Computed values

Q: What does DD-r2SCANH give for pyrochlore Sm₂Sn₂O₇ (remark: 4f levels left out)?
A: The computed band gap is 5.62 eV.

Q: What does HSE06 give for Ti(CO3)2 in P21/c?
A: The computed band gap is 3.53 eV.

Task: estimate the r2SCANh result for SrCaLaBiO6 in P21.
Answer: computed band gap 3.92 eV

Q: What does DD-RSH-CAM with spin-orbit coupling give for Hg₃BeTe₄ in P4̄3m?
A: The computed band gap is 0.81 eV.

In experiments on ZnGeN2 (Pna21), the band gap is 3.3 eV (orthorhombic).
Task: estimate the DD-RSH-CAM with spin-orbit coupling result for orthorhombic ZnGeN₂.
Answer: computed band gap 3.75 eV

Task: estimate the r²SCAN result for BaSi2B2O8 in Pnma.
Answer: computed band gap 6.38 eV

Task: estimate the HSE06+D3 result for LiGe₃SbTe₅ in R3m.
Answer: computed band gap 0.76 eV

Measurements on ZnSiAs2 (I-42d) find a band gap of 1.7 eV (chalcopyrite, 298 K).
Task: estimate the DD-r2SCANH with spin-orbit coupling result for chalcopyrite ZnSiAs2 in I-42d.
Answer: computed band gap 1.75 eV

Task: estimate the HSE06 result for Al2SbAs in P-4m2.
Answer: computed band gap 1.33 eV

Task: estimate the r²SCAN result for Pd₃Te₂Se₆ in R3̄.
Answer: computed band gap 0.00 eV

Task: estimate the HSE06 result for Rb₂TeO₃ in C2/m.
Answer: computed band gap 4.78 eV

Task: estimate the G0W0 with spin-orbit coupling result for Ba₃Ti₃O₆(BO₃)₂ in P31m.
Answer: computed band gap 4.65 eV

Task: estimate the r2SCANh result for MgZrO₃ in R3̄.
Answer: computed band gap 6.03 eV

Q: What does r²SCAN give for TiTaOs₂ in Fm3̄m?
A: The computed band gap is 0.00 eV.

Q: What does HSE06+D3 give for Hg4ZnTe5 in R3m (remark: without spin-orbit coupling)?
A: The computed band gap is 0.34 eV.

Q: What does HSE06 give for Tb₂MgS₄ in Fd3̄m (remark: 4f levels left out)?
A: The computed band gap is 2.65 eV.

Task: estimate the HSE06+D3 result for LaSBr in Pbca.
Answer: computed band gap 3.51 eV

Q: What does DD-r2SCANH with spin-orbit coupling give for AgMgInSe3 in C2221?
A: The computed band gap is 2.02 eV.

Task: estimate the r²SCAN result for BiSc₄Te₃ in P6₃/mmc.
Answer: computed band gap 0.00 eV

Q: What does HSE06 give for Er₂InH₂ in I4/mmm (remark: 4f levels left out)?
A: The computed band gap is 0.00 eV.

In experiments on Sr2GaSbO6 (I4/m), the band gap is 3.52 eV (powder, 295 K, diffuse reflectance).
Task: estimate the HSE06 result for Sr₂GaSbO₆ in R3̄.
Answer: computed band gap 3.25 eV

Experimentally, Cs2NaBiCl6 (Fm-3m) has an optical gap of 3.42 eV (UV-vis absorption).
Q: What does HSE06 give for Cs₂NaBiCl₆ in Fm3̄m?
A: The computed band gap is 4.68 eV.

Experimentally, SnTe (NaCl type, Fm-3m) has a band gap of 0.18 eV (at L).
Task: estimate the r2SCAN+rVV10 result for B2 SnTe.
Answer: computed band gap 0.00 eV

Task: estimate the HSE06 result for GdO(NO₃) in P4̄2₁m.
Answer: computed band gap 5.22 eV

When NaCuHfSe3 (P21/m) is measured, the band gap is 1.3 eV (powder, diffuse reflectance).
Task: estimate the HSE06 result for NaCuHfSe₃ in Pnma.
Answer: computed band gap 1.13 eV

Task: estimate the HSE06 result for ordered Cd₀.₂Zn₀.₈Te in I4̄.
Answer: computed band gap 2.00 eV

Task: estimate the vdW-DF-cx result for Sb3Te2S in P-3m1.
Answer: computed band gap 0.00 eV

Q: What does r2SCAN+U give for Li₄NiSi₂O₇ in Cc?
A: The computed band gap is 3.48 eV.

Measurements on Cd4GeSe6 (Cc) find a band gap of 1.77 eV (single crystal, direct, photocurrent quantum yield spectra).
Task: estimate the HSE06 result for Cd₄GeSe₆ in Cc.
Answer: computed band gap 1.66 eV

Experimentally, Ga0.2Al0.8Sb (alloy, F-43m) has a band gap of 1.49 eV (300 K, cast ingot, p-type 8.6e17 to 2.8e18 cm-3, optical).
Q: What does HSE06 give for ordered Ga₀.₂Al₀.₈Sb in Imm2?
A: The computed band gap is 1.60 eV.

As measured, CuGaSeS (I-42d) has an optical gap of 1.92 eV (temperature not clearly stated, probably 77 K, absorption).
Task: estimate the HSE06 result for CuGaSeS in I2₁2₁2₁.
Answer: computed band gap 1.75 eV

Q: What does r²SCAN give for Na₂UTeO₇ in Ama2?
A: The computed band gap is 2.21 eV.